Computed values

r2SCAN predicts that Ga3AlN2P2 in Cm has a mean atomic volume of 15 Å³ per atom.

PET-OMAD-S (machine-learned potential) predicts that BaSrPt2As2 in P-6m2 (superlattice with 2/2 periodicity) has a mean atomic volume of 24 Å³ per atom.

PET-OMAD-S+D3(BJ) (machine-learned potential) predicts that half-Heusler TiPtGe in F-43m has a mean atomic volume of 17 Å³ per atom.

PBEsol predicts that Sn4S4SeTe3 in Cm has a mean atomic volume of 27 Å³ per atom.

SevenNet-l3i5+D3(BJ) (machine-learned potential) gives Sc2TaNbO8 in Cmmm (1 + 1 superlattice) a mean atomic volume of 12 Å³ per atom.

PET-OMAD-S (machine-learned potential) predicts that GaAlP2 in P-4m2 has a mean atomic volume of 20 Å³ per atom.

PET-MAD-S 1.6 (machine-learned potential) gives K2TaNbO6 in Pmm2 (superlattice with 1/1 periodicity) a mean atomic volume of 13 Å³ per atom.

PBEsol gives In2PSb in P-4m2 a mean atomic volume of 30 Å³ per atom.

PBEsol gives LiLaCdSbAs in Pmmm (superlattice with 1/1 periodicity) a mean atomic volume of 23 Å³ per atom.

PET-OMat-S (machine-learned potential) gives LiCdB2 in P-6m2 (superlattice with 1/1 periodicity) a mean atomic volume of 13 Å³ per atom.

PBEsol predicts that ZrSnSe2S2 in Cmm2 (superlattice with 2/2 periodicity) has a mean atomic volume of 25 Å³ per atom.

Experiment gives CaMg2Sb2 (P-3m1) a volume of 28.51 Å³/atom (diffraction). r2SCAN predicts that CaMg2Sb2 in P-3m1 has a mean atomic volume of 29 Å³ per atom.